First-principles data

With DFT-r2SCAN, we obtain for MoRuSi (P-6m2) a density of states within about 0.4 eV of the Fermi level of 0.439 states/eV per atom.

Calculations on zinc-blende InN with DFT-r2SCAN yield a volume of 16 Å³ per atom. When InN (P63mc) is measured, the volume is 15.39 Å³/atom (diffraction).

Calculations on Ta2NiRh (Pmm2) (m/n superlattice, m = 1, n = 1) with vdW-DF3-opt2 yield a density of states within about 0.4 eV of the Fermi level of 0.969 states/eV per atom.

With DFT-r2SCAN, we obtain for YSeS (Pmmn) (m/n superlattice, m = 2, n = 2) a formation energy of -1.9 eV per atom.

Calculations on Ba2CPNIBr (Pm) (m/n superlattice, m = 2, n = 2) with DFT-r2SCAN yield a density of 3.902 g/cm³, a mean distance to the nearest neighbour of 2.407 Å, a lattice constant a of 8.450 Å, a lattice constant b of 5.098 Å, a lattice constant c of 10.73 Å and a β of the conventional cell of 97.63 °.

With DFT-HSE06, we obtain for HfZrN2O (I4mm) a theoretical band gap of 2.9 eV.

With OFR2, we obtain for BaNiS3 (P6_3/mmc) a density of states within about 0.4 eV of the Fermi level of 0.414 states/eV per atom.

Calculations on GeS2 (P4_2/nmc) with DFT-r2SCAN (remark: doubtful: it includes the strain energy of another functional's geometry) yield a formation energy of -0.4 eV per atom. Measurements on GeS2 (P21/c) find a formation enthalpy of -125 kJ/mol (at 298 K, by fluorine bomb calorimetry).

Calculations on Ag3Al (Pmmn) with rev-vdW-DF2 yield a density of states within about 0.4 eV of the Fermi level of 0.306 states/eV per atom.

With EAM (force field), we obtain for ordered Zr0.5Ti0.5Al3 (P4/nmm) (m/n superlattice, m = 2, n = 2) a bulk modulus of 64 GPa.

Calculations on Mo2RhCo (P4/mmm) with DFT-r2SCAN yield a formation energy of 0.0 eV per atom.

Calculations on Ti4Fe3Ir (P4/mmm) with DFT (LDA) yield a density of states within about 0.4 eV of the Fermi level of 0.841 states/eV per atom, a spin polarisation near the Fermi level of 6.39 %, a shear modulus (Hill average) of 80.25 GPa, a Young's modulus (Hill average) of 215.9 GPa, an elastic constant C11 of 369.1 GPa and an elastic constant C12 of 140.1 GPa.